Simulation summary

SrBNCl2 in P3m1 was studied in r2SCAN+rVV10, where its V/N equals 21.8 Å³ per atom.
Tm2Ni4InAl in Pmm2 was studied in GGA-PBEsol, where its V/N equals 16.1 Å³ per atom.
Ba3AlN3 in P63/m was studied in r2SCAN meta-GGA, where its V/N equals 23.2 Å³ per atom.
beta-VO(PO4) was studied in r2SCAN meta-GGA, where its V/N equals 11.9 Å³ per atom. In experiments on it, the volume is 11.87 Å³/atom (diffraction).
delafossite AuAlO2 in R-3m was studied in r2SCAN meta-GGA, where its V/N equals 11.1 Å³ per atom.
NaOH in P21 was studied in r2SCAN+rVV10, where its V/N equals 9.5 Å³ per atom. Experiment gives NaOH (P21/m) a volume of 10.98 Å³/atom (diffraction).
Within GGA-PBE, La2YIr3Sn3 in Amm2 is found to have a V/N of 22.7 Å³ per atom.
Co3B in Pnma was studied in r2SCAN meta-GGA, where its V/N equals 9.2 Å³ per atom. As measured, it has a volume of 9.54 Å³/atom (diffraction).
Cs2Rh3Pb5 in R-3m was studied in GGA-PBE, where its V/N equals 32.3 Å³ per atom.
Within r2SCAN meta-GGA, CaMg2PdSi in I4/mmm is found to have a V/N of 20.3 Å³ per atom.
Within r2SCAN+rVV10, TiRh3H in Pm-3m is found to have a V/N of 11.5 Å³ per atom.
Within r2SCAN meta-GGA, AlB2-type ThAl2 is found to have a V/N of 23.4 Å³ per atom. In experiments on it, the volume is 23.13 Å³/atom (diffraction).
Hf4RuHg in P4/mmm was studied in r2SCAN+rVV10, where its V/N equals 19.7 Å³ per atom.
Na2ZnCl4 in Fd-3m was studied in r2SCAN+rVV10, where its V/N equals 22.8 Å³ per atom.
Within r2SCAN+rVV10, LiBiF6 in R-3 is found to have a V/N of 12.6 Å³ per atom. Experiment gives it a volume of 13.55 Å³/atom (diffraction).
Within r2SCAN meta-GGA, RbGaF4 in Pmmn is found to have a V/N of 14.6 Å³ per atom.
Within r2SCANh, ScAlCO in R-3m is found to have a V/N of 11.6 Å³ per atom. Experiment gives it a volume of 11.55 Å³/atom (293 K, diffraction).
Within r2SCAN meta-GGA, W2CO2 in P-6m2 is found to have a V/N of 11.6 Å³ per atom.
Li4SiTeS3 in Pnma was studied in r2SCAN meta-GGA, where its V/N equals 20.2 Å³ per atom.
LaMnSi in P4/nmm was studied in r2SCAN meta-GGA, where its V/N equals 22.2 Å³ per atom.
Within GGA-PBE, CsIrSn in P4/nmm is found to have a V/N of 41.6 Å³ per atom.
AlRh2V3O12 in C2/m was studied in r2SCAN meta-GGA, where its V/N equals 11.6 Å³ per atom.
CaBe2As2 in P-3m1 was studied in r2SCAN+rVV10, where its V/N equals 17.5 Å³ per atom.
SrYPd2 in Pmmn was studied in r2SCAN meta-GGA, where its V/N equals 24.9 Å³ per atom.
Within GGA-PBE, BaAg2Al2 in I4/mmm is found to have a V/N of 24.3 Å³ per atom.
Within r2SCAN meta-GGA, 1T-RhTe2 is found to have a V/N of 24.7 Å³ per atom. Experimentally, RhTe2 (Pa-3) has a volume of 22.27 Å³/atom (diffraction).
Within HSE06 hybrid DFT, ZnGaON in P3m1 is found to have a V/N of 11.6 Å³ per atom.
Within r2SCAN+rVV10, InAlO3 in P63/mmc is found to have a V/N of 10.8 Å³ per atom.
GaOCl in P4/nmm was studied in HSE06+D3, where its V/N equals 15.0 Å³ per atom.
PbTaF7 in C2/c was studied in r2SCAN meta-GGA, where its V/N equals 17.5 Å³ per atom.
La3GdO6 in P3m1 was studied in r2SCAN meta-GGA, where its V/N equals 15.9 Å³ per atom.
BaTiGe3O9 in P-6c2 was studied in r2SCAN meta-GGA, where its V/N equals 14.7 Å³ per atom.